Simulation summary

With r2SCAN+rVV10, we obtain for HgCd4ZnTe2Se4 (C2) a density of 6.07 g/cm³, an energy above competing phases of 44 meV/atom and a cohesive energy of 2.53 eV/atom.

Calculations on TlCu2Se2 (I4/mmm) with r2SCAN meta-GGA yield a calculated band gap of 0.00 eV.

Calculations on CdSe2O5 (Pbcn) with r2SCAN+rVV10 yield a density of 4.75 g/cm³, an energy above competing phases of 2 meV/atom and a cohesive energy of 3.63 eV/atom.

Calculations on a neutral Se vacancy in K3Sc3PoSe5 (P-62m) with r2SCAN meta-GGA yield a change of the net moment by a vacancy of 0.87 μB.

With HSE06 hybrid DFT, we obtain for Na2Si2O5 (P2/c) a calculated least direct gap of 6.47 eV.

With r2SCAN meta-GGA, we obtain for Zr26Pd27Sn25 (R3) (remark: the magnetic order is undecided) a net magnetic moment of 0.03 μB/atom.

With r2SCAN meta-GGA, we obtain for the (001) surface of Pr5In2As4 (I4/mmm) (remark: on the Pr side of (001), next to In and Pr) an energy of H2's fragments side by side in r2SCAN of -0.72 eV.

With r2SCAN meta-GGA, we obtain for Hf4CuAu3 (Pmm2) a volume of 18.7 Å³/atom.

With r2SCAN meta-GGA, we obtain for Zr2TaWC3N (P3m1) a density of 10.78 g/cm³, a cohesive energy of 7.76 eV/atom and a states at Fermi level of 0.03 per eV per atom.

Calculations on Mg3Te2Se (Cc) with r2SCAN+rVV10 yield a formation energy of -1.16 eV/atom.

With r2SCAN meta-GGA, we obtain for ramsdellite TiO2 (Pnma) a volume of 11.3 Å³/atom. In experiments on TiO2 (Pnma), the volume is 11.43 Å³/atom (diffraction).

With r2SCAN meta-GGA, we obtain for ordered Ta0.5Nb0.5 (P4/nmm) a formation energy of 0.00 eV/atom.

Calculations on GdCu8Mg3Si4PTe3Se12 (Pm) with r2SCAN meta-GGA yield a formation energy of -0.58 eV/atom.

With r2SCAN meta-GGA, we obtain for Zn3Al6SiP4Se8 (P2) a formation energy of -0.81 eV/atom.

Calculations on cubic antiperovskite Ni3CuN with r2SCAN meta-GGA yield a density of 8.30 g/cm³, an energy above competing phases of -16 meV/atom, a cohesive energy of 4.55 eV/atom and a states at Fermi level of 0.65 per eV per atom.

With r2SCAN meta-GGA, we obtain for Mg17Ti7O32 (C2) a volume of 10.8 Å³/atom.

With r2SCAN meta-GGA, we obtain for NaMgAlB26C6N20 (P3) a bulk modulus of 119 GPa.

With r2SCAN meta-GGA, we obtain for YCu3O4 (Pm-3n) a formation energy of -1.62 eV/atom.

With r2SCAN meta-GGA, we obtain for Sr5CdIr4O18 (C2) a shear modulus of 24 GPa and a Young's modulus of 65 GPa.

Calculations on P_S in alpha-As4S4 with the study of a defect (r2SCAN+rVV10, against HSE06's band edges) yield a defect's formation energy in mid-gap, under the growth that favours it of 1.10 eV.

Calculations on Hf2GeO6 (C2/c) with PBE0 yield a formation energy of -2.98 eV/atom.

With r2SCAN meta-GGA, we obtain for Mn2Ni3Ga (I4/mmm) a bulk modulus of 159 GPa.

Calculations on KAgMgSnO4 (P21/m) with r2SCAN meta-GGA yield a density of 5.50 g/cm³ and a cohesive energy of 4.30 eV/atom.

Calculations on Sr2HgGa (Fm-3m) with r2SCAN meta-GGA yield a shear modulus of 20 GPa and a Young's modulus of 50 GPa.